DFT results

DFT (PBEsol) gives ordered Cd0.5Hg0.5S0.5Se0.5 (R3m, #160) (remark: without LO-TO splitting) a highest optical phonon frequency at Γ of 249 cm⁻¹.
DFT (PBE) predicts that Co (cobalt metal) (Fm-3m, #225) has an a-axis lattice constant of 3.523 Å, a volumetric mass density of 8.955 g/cc, an average distance from each atom to its closest neighbor of 2.491 Å, a shortest Co nearest-neighbour distance of 2.491 Å and a longest Co–X distance (X = first-shell neighbor) of 2.491 Å. Experiment gives it a = 3.545 Å (α, fcc, above 422 C) and a density of 8.8 g/cm³ (fcc, 298 K).
DFT (r2SCAN) predicts that tetragonal LiH2N (-4.5% biaxial strain in (110), no Poisson relaxation) has an average distance from each atom to its closest neighbor of 1.270 Å, a shortest H nearest-neighbour distance of 1.016 Å and a longest H–X distance (X = first-shell neighbor) of 1.019 Å.
DFT (PBE) predicts that open-framework elemental silicon (Si24) (Cmcm, #63) has an isotropic aggregate VS of 4.738 km/s and a Debye temperature from elastic constants of 558.7 K. In experiments on Si (Fd-3m), the transverse speed of sound is 5.35 km/s (298 K, isotropic average from elastic moduli). In experiments on Si (phase not stated), the Debye temperature is 625 K (100 to 300 K, calorimetric, chosen to fit specific heat at 100-300 K).
PET-MAD-S 1.6+D3(BJ) (machine-learned potential) gives ordered RbAuI1.5Cl1.5 (Fmm2, #42) a V/N of 33.9 Å3/atom.
DFT (r2SCAN) predicts that IrCu (P-6m2, #187) (+2.25% biaxial strain in (0001), no Poisson relaxation) has a DOS near EF (about ±0.2 eV) of 1.254 states/eV per atom, a mean Fermi velocity ⟨vF⟩ of 2.856 10⁵ m/s, a strain energy of 24.81 meV atom⁻¹ and a mean in-plane stress (negative in compression) of 12.57 GPa.
DFT (r2SCAN) gives B6N5As (Cm, #8) a B0 of 293 GPa.
DFT (PBE) predicts that ordered Hg0.25Zn0.75S0.5Se0.5 (P3m1, #156) has a shear modulus (VRH average) of 23.75 GPa, an E_Hill of 62.45 GPa, a C11 of 86.12 GPa, a C12 of 40.29 GPa, a C13 of 35.69 GPa and a C33 of 113.0 GPa.
DFT (r2SCAN) predicts that zinc-blende HgSe (F-43m) (-0.75% biaxial strain in the (001) plane) has a V/N of 29.4 Å3/atom. As measured, unstrained HgSe (F-43m) has a volume of 27.98 Å³/atom (diffraction).
PW91 predicts that FeCo3 (P4/mmm) (+2% biaxial strain in the (100) plane) has a DOS near EF (about ±0.2 eV) of 1.073 states/eV per atom, a mean Fermi velocity ⟨vF⟩ of 3.017 10⁵ m/s, a DOS spin polarization near EF of -68.28 % and a max. atomic spin moment ms of 2.652 μ_B.
rev-vdW-DF2 predicts that Ge2Sc2Te5 (P-3m1, #164) (0% unlike-species pairs, P-3m1 ordering) has a volumetric mass density of 5.854 g/cc, an average distance from each atom to its closest neighbor of 2.873 Å, an a-axis lattice constant of 4.098 Å and a lattice constant c of 34.06 Å.
DFT-LDA gives MnFeNi6 (P4/mmm, #123) a DOS near EF (about ±0.2 eV) of 0.860 states/eV per atom, a DOS spin polarization near EF of -26.87 % and a max. atomic spin moment ms of 3.121 μ_B.
MACE-MPA-0 (machine-learned potential) predicts that SnSi4Ge11 (Pm) (+2% biaxial strain in the (010) plane) has a strain energy of 8.334 meV atom⁻¹ and a mean in-plane stress (negative in compression) of 2.772 GPa.
DFT-LDA gives NiRu2 (P-3m1) a wavenumber of the lowest-lying optical phonon at the Brillouin zone centre (negative if imaginary) of 111.0 cm⁻¹.
hybrid DFT (HSE06) predicts that a 2D sheet of Bi2Te3 (dibismuth tritelluride) has a calculated minimum vertical band gap of 1.722 eV.
DFT-LDA gives ordered Sn0.5Ge0.5O (P4/nmm, #129) (+1.5% (001) biaxial strain) a wavenumber of the lowest-lying optical phonon at the Brillouin zone centre (negative if imaginary) of -42.38 cm⁻¹.
DFT-LDA predicts that ordered ZnCl1.5Br0.5 (P3m1, #156) has a C13 of 16.20 GPa, a C33 of 39.20 GPa and a C44 of 9.98 GPa.
rVV10 predicts that InSbSe3 (R3m, #160) (-0.75% (0001) biaxial strain) has a direction-averaged hole mass mh (harmonic mean) of 0.370 m_0, a strain energy of 0.837 meV atom⁻¹ and a mean in-plane stress (negative in compression) of -0.662 GPa.
GFN1-xTB (tight binding) predicts that fcc elemental tin has a Debye temperature from elastic constants of 321.6 K. Experiment gives Sn (phase not stated) a Debye temperature of 195 K (0 K, calorimetric, low-temperature limit).
DFT (PBE) gives La3Tl (Pm-3m) a DOS near EF (about ±0.2 eV) of 1.498 states/eV per atom and a mean Fermi velocity ⟨vF⟩ of 2.751 10⁵ m/s.
GFN1-xTB (tight binding) predicts that WTiS3Se (P3m1, #156) has a C33 of 78.09 GPa, a C44 of 5.61 GPa and a Poisson's ratio νH in the Hill approximation of 0.323.
DFT (PBE) gives ordered YSc0.5In0.5N2 (P2/m, #10) (-2.4% biaxial strain in (001), no Poisson relaxation) a CBM effective mass of 0.26 m_0.
DFT (PBE) predicts that ordered Ta0.5Nb0.5C (P-6m2, #187) (100% unlike-species pairs, P-6m2 ordering) has a configurational energy relative to the ordered P-6m2 structure containing 33% unlike pairs of -0.428 meV atom⁻¹.
MACE-MPA-0 (machine-learned potential) predicts that ordered Mg0.75Cd0.125Zn0.125O (Cmmm, #65) has a V/N of 10.3 Å3/atom.
PW91 predicts that TiMo4 (R-3m, #166) (6 GPa) has a calculated bandgap energy of 0.00 eV.
DFT (PBEsol) gives SrCu2N2 (P2/m, #10) (+1.5% (010) biaxial strain) a DOS near EF (about ±0.2 eV) of 0.682 states/eV per atom, a strain energy of 3.345 meV atom⁻¹ and a mean in-plane stress (negative in compression) of 2.695 GPa.
PBE+D3(BJ) predicts that ordered MoSSe0.5Te0.5 (P3m1, #156) has a ΔEf of -0.70 eV/atom.
EAM (force field) gives σ-Ta2Al (P42/mnm) (at 5 GPa) a V/N of 17.5 Å3/atom.
SevenNet-0 (machine-learned potential) gives AgHg2N (P4/mmm, #123) a wavenumber of the lowest-lying optical phonon at the Brillouin zone centre (negative if imaginary) of -226.1 cm⁻¹.
revPBE predicts that ZrNF (P-43m) has a V/N of 12.5 Å3/atom.
DFT (PBE) gives Cu2AuSb (F-43m) a DOS near EF (about ±0.2 eV) of 0.469 states/eV per atom and a mean Fermi velocity ⟨vF⟩ of 5.575 10⁵ m/s.
PET-MAD-S 1.6 (machine-learned potential) gives ordered Al1.5Ga0.5O3 (R3, #146) a V/N of 8.8 Å3/atom.